## trigonal ordered Cd0.5Zn0.5Se(11-20) surface (P3m1, No. 156), 6.2 Å film
HSE06@PBE results
EA: 3.63 eV

## HgZnSSe (P3m1), (11-20) surface, 6.0 Å film
PW91 results
EA: 4.18 eV

## orthorhombic AlIn2P2Sb(010) surface (Imm2, No. 44), 4.2 Å film
PW91 results
EA: 3.70 eV

## wurtzite aluminium arsenide(11-20) surface (P6_3mc, No. 186), 8.0 Å film
PBE results
EA: 3.71 eV
experiment: AlAs (zincblende, F-43m): electron affinity 3.51 eV (298 K)

## monoclinic BS3Tl(010) surface (P2_1/c, No. 14), 11.8 Å film
HSE06@PBE results
EA: 2.49 eV

## hexagonal C2SiTi(10-10) surface (P6_3mc, No. 186), 5.6 Å film
PBE results
EA: 4.26 eV

## rhombohedral silver copper oxide (AgCu3O2) (R-3m, No. 166), (0001) slab, 12.3 Å film
PBEsol+U+D3 results
EA: 4.60 eV

## Hf2S2Se4Zr, isolated sheet
PBE results
EA: 5.10 eV

## ScInN2 (R-3m), (11-20) surface, 11.5 Å film
LDA results
EA: 3.85 eV

## diamond (carbon), (111) slab, 8.2 Å film, hydrogen-capped
r2SCAN results
EA: 0.44 eV

## muriate of potash, film, in (110) orientation,, about 11 Å thick, with Na for the outermost K
revPBE results
EA: 1.67 eV

## rhombohedral antimony tritelluride (R-3m, No. 166), isolated sheet, 2 layers
PBE+D3 results
EA: 4.26 eV

## trigonal indium aluminum antimonide (InAl2Sb3) (P3m1, No. 156), (11-20) slab, 9.0 Å film
HSE06@PBE results
EA: 3.72 eV

## orthorhombic rubidium gold sulfide (RbAuS) (Cmcm, No. 63), (100) slab, 16.5 Å film
PBEsol results
EA: 2.40 eV

## M'-type yttrium orthotantalate(010) surface, 16.3 Å film
PBEsol results
EA: 3.52 eV

## tungstenite (tungsten(IV) sulfide) (P6_3/mmc, No. 194), isolated sheet, 2 layers
HSE06@PBE results
EA: 3.58 eV
experiment: WS2 (R3m): electron affinity 3.62 eV (film, 1 layer, inverse photoemission with UPS)

## monoclinic ordered Mg0.25Zn0.75O(010) surface (Cm, No. 8), 6.5 Å film
PBEsol results
EA: 4.10 eV

## rhombohedral molybdenum(IV) sulfide, isolated sheet, 4 layers
optB86b-vdW results
remark: doubtful
EA: 4.61 eV
experiment: MoS2 (P63/mmc): electron affinity 4 eV

## 1T-stannic selenide, isolated sheet, 4 layers
PBE+D3 results
EA: 5.56 eV
experiment: SnSe2 (P-3m1): electron affinity 5.18 eV (n-type)

## monoclinic lead tin sulfide (PbSnS2) (C2/m, No. 12), (100) slab, 20.6 Å film
PBEsol results
EA: 3.83 eV

## B1 sodium bromide(110) surface, 4.2 Å film
PBEsol results
EA: 2.27 eV
experiment: NaBr (Fm-3m): electron affinity 0.4 eV (experimental parameter quoted from the review by Poole et al.)

## rocksalt lead monoselenide(110) surface, 8.8 Å film
r²SCAN+rVV10 results
EA: 3.45 eV
experiment: PbSe (Fm-3m): electron affinity 4.2 eV

## wurtzite gallium monoarsenide(10-10) surface (P6_3mc, No. 186), 14.0 Å film
r2SCAN results
EA: 3.84 eV
experiment: GaAs (F-43m): electron affinity 4.07 eV (p-type)

## In8Se4Te3S, sheet
HSE06 results
remark: doubtful
EA: 4.02 eV